First-principles data

Within MACE-MPA-0 (machine-learned potential), orthorhombic Co2Si3WZr3 (Amm2) is found to have a cell volume per atom of 15.5 Å³/atom.
A (11-20)-oriented surface of trigonal ordered Cd0.5Zn0.5S0.5Se0.5 (P3m1) (6.2-Å-thick slab) was studied in DFT-PBE, where its E_surf equals 0.30 J m-2.
A (1 0 0)-oriented surface of orthorhombic Ge2NiPd (Pmn21) (5.2-Å-thick slab) was studied in MACE-MPA-0 (machine-learned potential), where its E_surf equals 1.15 J m-2.
monoclinic Al2CHf6N (C2/m) was studied in DFT-PBE (remark: doubtful: it includes the strain energy of another functional's geometry), where its formation energy referenced to the Cmcm phases of Hf3AlN and Hf3AlC equals -0.750 meV/atom.
tetragonal GeO8Zr3 (I-42m) was studied in DFT-PBEsol, where its a-axis length equals 4.994 Å, its c equals 10.41 Å, its ρ equals 6.068 g cm⁻³, its mean NN distance equals 1.948 Å and its mean separation ⟨d⟩ between zirconium and its 4 closest neighbors equals 2.081 Å. Measurements on GeO8Zr3 (I-42m) find a = 5.005, c = 10.55 Å (neutron diffraction).
Within DFT-PBEsol, monoclinic ordered Ge2Sn0.5Si0.5N4 (Pm) is found to have a mean separation ⟨d⟩ between silicon and its 4 closest neighbors of 1.783 Å and a mean separation ⟨d⟩ between tin and its 4 closest neighbors of 1.977 Å.
monoclinic Al6N5P (Cm) was studied in SevenNet-l3i5 (machine-learned potential), where its polycrystalline shear wave velocity equals 5.079 km/s and its elastic Debye temperature θ_D equals 740.2 K.
Within PBE0@PBE, a 2D form of tetragonal F4Pb (I4/mmm) (N = 2 layers) is found to have a calculated minimum vertical band gap of 5.337 eV.
The (11-20) surface of Ga3AlP3As (R3m) (3.9 Å film) was studied in DFT-PBEsol, where its E_surf equals 0.67 J m-2.
orthorhombic ordered In0.6Ga0.4P0.6As0.4 (Imm2) was studied in DFT (LDA), where its a-axis length equals 4.046 Å, its b-axis length equals 4.047 Å and its c equals 28.79 Å.
Within DFT-PBEsol, the (001) surface of CoAl5 (P2/m) (13.0 Å film) is found to have a mean NN distance of 2.573 Å, a slab thickness d between the centres of the outermost atoms of 11.25 Å and a minimum interatomic distance of 2.516 Å.
Within RPBE, rutile O2Ti is found to have a cell volume per atom of 10.9 Å³/atom. Measurements on O2Ti (P42/mnm) find a volume of 10.41 Å³/atom (diffraction).
Within PET-MAD-S 1.6 (machine-learned potential), tetragonal CuLaSb2 (P4/nmm) is found to have a formation enthalpy of -0.82 eV/atom.
Ge_P in c-BP (1 of 27 replaced) was studied in DFT-PBEsol, where its a-axis length equals 4.530 Å, its average distance from the impurity site to the 4 nearest atoms equals 2.044 Å and its per-atom volume change ΔV/V_0 equals 0.574 %.
As substituting for Te (next to 3 Hf) in Hf2ZrSe3Te3 (Cm) (11.1% As) was studied in optB88-vdW, where its DOS near E_F (about ±0.4 eV) equals 0.197 states/eV per atom.
Within DFT-PBEsol, a (11-20)-oriented surface of rhombohedral AlAsBSb (R3m) (5.8-Å-thick slab) is found to have an IP of 4.27 eV.
Within HSE06@PBE, a sheet of MgCdCl4 (C2/m) (2 layers) is found to have a calculated energy band gap of 5.45 eV.
Within DFT (LDA), Cl_Se (next to 3 Nb) in trigonal NbS2Se2W (P3m1) (12.5% Cl substitution) is found to have a DOS near E_F (about ±0.4 eV) of 0.295 states/eV per atom.
Within DFT-PBEsol, monoclinic ordered Si1.5Ge0.5C (Cc) is found to have a cell volume per atom of 13.2 Å³/atom.
A (0 1 0)-oriented surface of monoclinic ordered In0.25Ga0.25Al0.5Sb (Cm) (6.6-Å-thick slab) was studied in DFT-PBEsol (remark: doubtful), where its work function equals 4.77 eV.
Within DFT-PBE, neutral Cu_Ta in sulvanite Cu3S4Ta (32-atom simulation cell) is found to have a mean outward NN displacement Δr around the defect of -0.037 Å and a greatest distance moved by any host atom of 0.088 Å.
S_F in cubic F2Sr (1 of 16 replaced) was studied in DFT-r2SCAN, where its total spin moment m_s of the cell equals 1 Bohr magnetons and its largest local magnetic moment (spin contribution) equals 0.508 Bohr magnetons.
A sheet of MgSn3O4 (I4mm) (1 layer) was studied in DFT (LDA) (remark: doubtful: it includes the strain energy of another functional's geometry), where its formation enthalpy equals -1.68 eV/atom.
A (1 0 0)-oriented surface of orthorhombic BNiPd (Pmn21) (6.1-Å-thick slab) was studied in DFT-PBE, where its DOS near E_F (about ±0.2 eV) equals 0.573 states/eV per atom.